Computed values

Within PET-MAD-S 1.6 (machine-learned potential), rhombohedral LaOF (space group R-3m, #166) is found to have an average lattice thermal conductivity at 300 K of 7.005 W m⁻¹ K⁻¹, a basal-plane (⊥ c) lattice thermal conductivity at T = 300 K of 7.974 W m⁻¹ K⁻¹, a c-axis phonon thermal conductivity κ$_{ph}$ at T = 300 K of 5.069 W m⁻¹ K⁻¹ and a κ$_{l}$,avg (300 K, no isotope scattering) of 7.006 W m⁻¹ K⁻¹.
Within r2SCAN, YTiGa (space group P4/nmm) is found to have a modulus of rigidity (Hill average) of 43.49 GPa, a Young's modulus (Voigt–Reuss–Hill average) of 110.0 GPa, a C$_{11}$ of 122.1 GPa, a C$_{12}$ of 72.77 GPa, a C$_{13}$ of 46.22 GPa and a C$_{33}$ of 128.6 GPa.
Within PBE, cubic Mg$_{3}$ZnO$_{4}$ (space group Pm-3m, #221) (-1% biaxial strain in the (001) plane) is found to have an E$_{strain}$ of 1.907 meV per atom and an average in-plane stress (tensile positive) of -2.991 GPa.
Within rSCAN, zinc-blende CdSe (space group F-43m, #216) (+1.6% biaxial strain in the (111) plane) is found to have a harmonic average of the effective mass of holes over crystal directions of 0.243 m₀. Experimentally, unstrained CdSe (P63mc) has a hole mass of 0.6 m_e.
cubic Ca$_{2}$Si was studied in PBE, where its volume equals 30.7 Å³/atom.
cubic Pd (space group Fm-3m, #225) (+2.25% biaxial strain in the (001) plane) was studied in PBEsol, where its bulk resistivity at room temperature equals 8.5 μΩ cm. Experiment gives unstrained Pd (Fm-3m) a resistivity of 10.8 μΩ cm (293 K).
Within r2SCAN, WNbMo2 (space group P2/m) (on the lattice of TaNbMo2) is found to have a DOS within ~0.2 eV of E$_{F}$ of 0.429 states/eV per atom, a Fermi-surface average of v$_{F}$ of 7.424 10⁵ m/s, an orientationally averaged unscreened plasma frequency of 6.865 eV and a direction-averaged resistivity scaling figure of merit (ρ$_{0λ}$) of 9.485 10⁻¹⁶ Ω m².
Within WC, tetragonal AgAu$_{2}$ (space group I4/mcm, #140) is found to have a DOS within ~0.2 eV of E$_{F}$ of 0.304 states/eV per atom.
Within PBEsol, tetragonal CdZnTe$_{2}$ (space group P-4m2, #115) is found to have a modulus of rigidity (Hill average) of 17.99 GPa, a Young's modulus (Voigt–Reuss–Hill average) of 47.67 GPa, a C$_{11}$ of 73.53 GPa, a C$_{12}$ of 24.09 GPa and a C$_{13}$ of 37.92 GPa.
Within PBE+D3, antifluorite K$_{2}$Te (+1% biaxial strain in the (001) plane) is found to have a volume of 45.7 Å³/atom. Experimentally, unstrained K2Te (Fm-3m) has a volume of 45.15 Å³/atom (diffraction).
Within PBEsol, trigonal HgMg$_{2}$S$_{3}$ (space group P3m1, #156) is found to have a C$_{13}$ of 41.02 GPa, a C$_{33}$ of 89.96 GPa, a C$_{44}$ of 14.87 GPa, a ν$_{H}$ of 0.368, a polycrystalline longitudinal sound velocity of 4.466 km/s and a speed of sound (shear waves, polycrystal) of 2.039 km/s.
rhombohedral Sr$_{2}$PI (space group R-3m, #166) was studied in PET-OMAD-S (machine-learned potential) (remark: without LO-TO splitting), where its ω$_{max}$(Γ) equals 217 1/cm.
Within PBEsol, TaP (space group I41md) is found to have a volume of 15.5 Å³/atom.
tetragonal ZrTiO$_{4}$ (space group I4$_{1}$/amd, #141) was studied in PET-OMAD-S (machine-learned potential) (remark: without LO-TO splitting), where its ω$_{max}$(Γ) equals 892 1/cm. When ZrTiO4 (alloy, Pbcn) is measured, the highest zone-centre phonon is 799 cm⁻¹ (Raman spectroscopy).
Within GFN1-xTB (tight binding), face-centered cubic Ir (at 5 GPa) is found to have a volume of 14.9 Å³/atom. Experiment gives Ir (Fm-3m) at ambient pressure a volume of 14.15 Å³/atom (diffraction).
Pt2CuIn (space group P4/mmm) was studied in PBEsol, where its volume equals 15.2 Å³/atom.
Within AM05, carobbiite (KF) (at 10 GPa) (remark: without LO-TO splitting) is found to have an ω$_{max}$(Γ) of 275 1/cm. In experiments on KF (Fm-3m) at ambient pressure, the highest zone-centre phonon is 185.8 cm⁻¹.
Within PBEsol, SrAlSi (space group P-6m2) is found to have a DOS within ~0.2 eV of E$_{F}$ of 0.413 states/eV per atom, a Fermi-surface average of v$_{F}$ of 5.790 10⁵ m/s, an orientationally averaged unscreened plasma frequency of 4.038 eV, a ħω_p,ab of 4.359 eV, a free-carrier plasma energy in the c direction of 3.304 eV and a direction-averaged resistivity scaling figure of merit (ρ$_{0λ}$) of 18.40 10⁻¹⁶ Ω m².
Within PBEsol, Li2AuSn (space group F-43m) is found to have a lattice constant a of 6.436 Å, a mass density of 8.211 g/cm³ and a mean nearest-neighbour distance of 2.787 Å. In the lab, it shows a = 6.438 Å (diffraction).
Within GFN1-xTB (tight binding), orthorhombic Si$_{2}$GeSn (space group Pmm2, #25) (+2.25% biaxial strain in the (001) plane) (remark: without LO-TO splitting) is found to have an ω$_{max}$(Γ) of 439 1/cm.
trigonal HfWC (space group P3m1, #156) was studied in PBEsol, where its lowest zone-centre optic mode frequency (negative when imaginary) equals 118.1 1/cm.
trigonal BaSb$_{2}$O$_{6}$ (space group P-31m, #162) was studied in PBE0@PBE, where its computed band gap equals 5.47 eV.
Within PBEsol, cubic InAl$_{3}$As$_{4}$ (space group P-43m, #215) (remark: without LO-TO splitting) is found to have an ω$_{max}$(Γ) of 360 1/cm.
hexagonal VNb$_{2}$CN$_{2}$ (space group P-6m2, #187) (on the lattice of TaNb2CN2) was studied in r2SCAN (remark: doubtful), where its free-carrier plasma energy in the c direction equals 1.472 eV.
CuAu-ordered GaAlN2 (space group P-4m2) was studied in PBEsol, where its speed of sound (shear waves, polycrystal) equals 4.848 km/s and its elastic-constant Debye temperature T$_{D}$ equals 723.1 K.
Within PBE+D3(BJ), WSeTe (space group R3m) is found to have a mass density of 9.791 g/cm³, a mean nearest-neighbour distance of 2.605 Å, a lattice constant a of 3.395 Å, a lattice constant c of 19.90 Å and a mean bond length between the W site and its 6 nearest neighbours of 2.633 Å.
Within r2SCAN, hexagonal close-packed Lu (+3% biaxial strain in the (0001) plane, other dimensions held) is found to have a bulk resistivity at room temperature of 48.3 μΩ cm. Experiment gives unstrained Lu (hexagonal, P63/mmc) a resistivity of 58.2 μΩ cm (290 to 300 K).
zinc-blende AlAs (space group F-43m, #216) (+0.5% uniaxial strain along [001]) was studied in PBE+D3(BJ), where its computed min. direct gap equals 1.987 eV. Experimentally, unstrained AlAs (zincblende, F-43m) has a smallest direct gap of 2.95 eV (300 K).
Within PBEsol, B1 ScSe is found to have a bulk modulus B of 91 GPa.
Within HSE06, InGa3P4 (space group P-4m2) is found to have a computed min. direct gap of 2.124 eV.
greenockite (CdS) was studied in PBE, where its computed min. direct gap equals 1.104 eV. Experiment gives CdS (P63mc) a band gap of 2.58 eV (at 1.3 K).
Within PBEsol, wurtzite GaN (space group P6$_{3}$mc, #186) (-1.5% biaxial strain in the (0001) plane) (remark: without LO-TO splitting) is found to have an ω$_{max}$(Γ) of 691 1/cm. In experiments on unstrained GaN (P63mc), the highest zone-centre phonon is 692 cm⁻¹ (300 K, inelastic x-ray scattering).